First-principles data

Measurements on Ir3 Si2 (hexagonal, P63/mmc) find a density of 15.22 g/cm³. With r2SCAN meta-GGA, we obtain for trigonal Ir3 Si2 [P-3m1] a density of 14.88 g/cm³, an energy above competing phases of -65 meV/atom and a states at Fermi level of 0.20 per eV per atom.
Calculations on monoclinic Ag1 Ga1 Mg1 Se3 [Cm] with HSE06 hybrid DFT yield a calculated least direct gap of 1.36 eV.
When MnSb2O6 (P321) is measured, the band gap is 1.78 eV (nanostructure, photoacoustic spectroscopy). Calculations on MnSb2O6 [P-31m] with HSE06 hybrid DFT yield a calculated least direct gap of 2.91 eV.
With r2SCAN meta-GGA, we obtain for monoclinic Hf15 Mg1 Si16 [Cm] a volume of 17.0 Å³/atom.
With r2SCAN meta-GGA, we obtain for orthorhombic Mo1 Ti1 Zr1 [Imma] a formation energy of -0.07 eV/atom.
Calculations on ScZr4N [C2/c] with HSE06 hybrid DFT yield a calculated band gap of 0.00 eV.
With r2SCAN+U, we obtain for orthorhombic Co1 Cs2 O3 [Cmce] a largest atomic moment of 2.84 μB, a magnetisation of 0.00 T and a lead of parallel spins over the best other order of -243 meV per magnetic atom.
Calculations on hexagonal Ga1 Hf5 Sn3 [P63/mcm] with r2SCAN meta-GGA yield an elongation of the equilibrium shape of 1.06, a flatness of the equilibrium shape of 1, a share of the equilibrium shape on its main form of face of 48 %, a mean surface energy of the equilibrium shape of 1.58 J/m², a formation energy of a 5 nm particle of -0.270 eV per atom and a sphericity of the equilibrium shape of 0.94.
With r2SCAN meta-GGA, we obtain for RhHf7Zr8O32 [P1] a density of 7.96 g/cm³, an energy above competing phases of 49 meV/atom and a cohesive energy of 7.43 eV/atom.
With HSE06 hybrid DFT, we obtain for monoclinic Ag2 O4 Si1 Zn1 [Pc] a calculated least direct gap of 2.34 eV and a calculated band gap with spin-orbit coupling of 2.18 eV.
In the lab, NbSi2 (P6222) shows a resistivity of 50 μΩ cm. Calculations on C40 NbSi2 with r2SCAN meta-GGA yield a resistivity at 300 K of 30.9 μΩ cm.
As measured, Nb2 O5 (phase not stated) has a band gap of 3.4 eV (approximate). Calculations on monoclinic Nb2 O5 [C2] with r2SCAN meta-GGA yield a calculated band gap of 2.31 eV.
With HSE06 hybrid DFT, we obtain for tetragonal SrWO4 a calculated band gap of 6.05 eV.
Calculations on Al_i in tetragonal ordered GaSb0.75As0.25 [I-42m] with a hydrogen-like model (on r2SCAN+rVV10's band mass) (remark: a hydrogen-like estimate) yield a defect's donor level, below the conduction-band bottom of 0.00 eV and a defect's deepest level, from the nearer band edge of 0.00 eV.
Calculations on tetragonal Ba2 I1 In1 O3 [P4/nmm] with HSE06 hybrid DFT yield a calculated band gap of 2.92 eV.
Calculations on rhombohedral Se2 Tb3 [R-3m] with r2SCAN+rVV10 yield a formation energy of -1.65 eV/atom.
With r2SCANh, we obtain for monoclinic In5 La1 Lu6 O18 [Cm] a calculated band gap of 3.17 eV.
Calculations on tetragonal H1 V16 [P-4m2] (non-spin-polarized) with r2SCAN meta-GGA yield a density of 6.30 g/cm³, a cohesive energy of 4.56 eV/atom and a states at Fermi level of 1.438 per eV per atom.
When Ag2CdSiS4 (Pmn21) is measured, the band gap is 2.56 eV (powder, diffuse reflectance). With r2SCAN+rVV10, we obtain for wurtz-stannite Ag2CdSiS4 a calculated least direct gap of 1.50 eV.
Calculations on La36W5AsO72 [P-1] with r2SCAN meta-GGA yield a volume of 16.0 Å³/atom.
With r2SCAN meta-GGA, we obtain for the (10-10) surface plane of hexagonal Hf1 Pd6 Ta1 [P63/mmc] a surface energy of 1.91 J/m2.
Calculations on monoclinic As2 Se2 Te1 [C2/m] with vdW-DF3-opt2 yield a magnetic moment of 0.00 μB/atom.
Calculations on CoNiAs2 [P-3m1] with r2SCAN meta-GGA (remark: the magnetic order is undecided) yield a magnetic moment of 0.00 μB/atom.
With RPBE, we obtain for the (100) surface of A15 Mo3Ga [Pm-3n] an adsorption energy of H by RPBE of -0.77 eV, an adsorption energy of OH by RPBE of -1.14 eV and an adsorption energy of H less that of OH by RPBE of 0.37 eV.
With r2SCAN meta-GGA, we obtain for β′-MoO3 [P21/c] a bulk modulus of 34 GPa.
Calculations on cubic Ge1 Ta1 [P213] with DFT-LDA yield a volume of 16.1 Å³/atom.
Calculations on triclinic Cl1 F15 Mn24 O32 Si8 [P1] with r2SCAN+U yield a density of 4.04 g/cm³ and an energy above competing phases of 5 meV/atom.
Calculations on monoclinic Li2 S3 Zr1 [C2/m] with r2SCAN+rVV10 yield a formation energy of -1.75 eV/atom.
Calculations on trigonal Co2 Ga1 Ge2 [P-3m1] with r2SCAN meta-GGA yield a formation energy of -0.07 eV/atom.
Calculations on the (131) surface plane of orthorhombic La3 O6 V1 [Cmc21] with r2SCAN meta-GGA yield a surface energy of 0.91 J/m2.
Calculations on tetragonal O5 Si1 W1 [P4/n] with r2SCAN meta-GGA yield a volume of 12.0 Å³/atom.
Calculations on the (11-20) surface plane of rhombohedral Cu3 S1 Se3 V1 [R3m] with r2SCAN meta-GGA yield a surface energy of 0.67 J/m2.